Li5Cr2RuO8 (No. 5); r2SCAN meta-GGA; formation energy per atom: -2.1 eV/atom
LiScBr4 (No. 13); r²SCAN+rVV10; volume: 26 Å³/atom
CaRu4O8 (No. 87); r2SCAN meta-GGA; largest local moment: 0.21 Bohr magnetons; magnetization: 0.12 T; spin polarization ratio at the Fermi energy (absolute value): 1 %; magnetic energy difference ΔE = E_other − EFM (lowest-energy other order): 5.7 meV per magnetic atom
polar orthorhombic hafnium oxide (No. 29); HSE06 hybrid DFT; calculated energy band gap: 6.1 eV [expt.: HfO2 (monoclinic, P21/c): band gap = 5.8 eV]
ordered AuBr0.25Cl0.75 (No. 25); HSE06 hybrid DFT; calculated direct band gap: 2.85 eV
LaPdO3 (No. 148); r2SCAN meta-GGA; formation energy per atom: -1.9 eV/atom
Nb2IrB2 (Pnnm); DFT (PBE); formation energy per atom: -0.7 eV/atom
Ra3Dy4O9 (No. 167), without spin polarization; r2SCAN meta-GGA (remark: 4f levels left out); calculated energy band gap: 4.0 eV
Hf11Ge5O32 (P-4); HSE06 hybrid DFT; calculated energy band gap: 6.1 eV
LaPdAuSnGe (No. 129); DFT (PBE); ρ_calc: 9.42 g/cm3; E_hull (compound itself excluded from the hull): 3 meV per atom; cohesive energy: 4.32 eV/atom; electronic DOS g(EF): 0.49 per eV per atom
AuCu3-type USn3; r2SCAN meta-GGA; largest local moment: 2.49 Bohr magnetons; magnetization: 0.00 T; spin polarization ratio at the Fermi energy (absolute value): 0.0 %; magnetic energy difference ΔE = E_other − EFM (lowest-energy other order): -109 meV per magnetic atom
Tl2Cu2SnS4 (No. 72), compare: mixture; DFT-LDA; calculated LDA band gap: 0.00 eV [expt.: band gap = 1.4 eV (powder)]
CsAlF3 (No. 225); r2SCAN meta-GGA; ρ_calc: 4.10 g/cm3
KLiS2O7 (No. 1), gap: HSE06, wavelength: 589, thickness: 500; r2SCAN meta-GGA; calculated EP at the smallest direct gap: 0.01 eV
Ba7O4I6 (No. 2); r²SCAN+rVV10; formation energy per atom: -2.5 eV/atom
CoFeO2(OH)2 (No. 6); r²SCAN+rVV10; ρ_calc: 4.96 g/cm3; E_hull (compound itself excluded from the hull): 26 meV per atom; cohesive energy: 4.61 eV/atom
LiOH (lithium hydroxide) (No. 129); rev-vdW-DF2; calculated energy band gap: 4.1 eV
ZrReP (No. 189); r2SCAN meta-GGA; ρ_calc: 11.00 g/cm3; E_hull (compound itself excluded from the hull): 87 meV per atom; cohesive energy: 6.49 eV/atom; electronic DOS g(EF): 0.51 per eV per atom
(10-10) Re3Tc surface (No. 194); r2SCAN meta-GGA; E_surf: 2.9 J/m²
ordered Cs2AuSb0.5P0.5 (No. 38); r2SCAN meta-GGA; magnetization M: 0.0 μB per atom
TlAlO2 (R32); r2SCAN meta-GGA; ρ_calc: 7.35 g/cm3; E_hull (compound itself excluded from the hull): -17 meV per atom
NaNiFeF6 (No. 146); DFT (PBE); ρ_calc: 3.55 g/cm3; E_hull (compound itself excluded from the hull): 14 meV per atom; cohesive energy: 4.13 eV/atom
Ba2SrZr2O7 (No. 9); r2SCAN meta-GGA; volume: 16 Å³/atom
HfBr3 (hafnium tribromide) (No. 193); r²SCAN+rVV10; interchain binding energy: 134 meV/Å
MnGeTe2 (No. 166); r²SCAN+rVV10; volume: 25 Å³/atom
Cs3Co4O8 (No. 81); r²SCAN+U; magnetic energy difference ΔE = E_other − EFM (lowest-energy other order): -379 meV per magnetic atom
Nd2ZnO4 (No. 119); r2SCAN meta-GGA; volume: 14 Å³/atom
Sc3Bi (No. 221); r2SCAN meta-GGA; volume: 24 Å³/atom
NaTaS3 (No. 12); r2SCAN meta-GGA; volume: 19 Å³/atom
BaWN3 (No. 14); r2SCAN meta-GGA; volume: 17 Å³/atom
Ca3AuN (No. 221); r2SCAN meta-GGA; formation energy per atom: -0.8 eV/atom
CsScI3 (P63/mmc); r²SCAN+rVV10; calculated energy band gap: 0.1 eV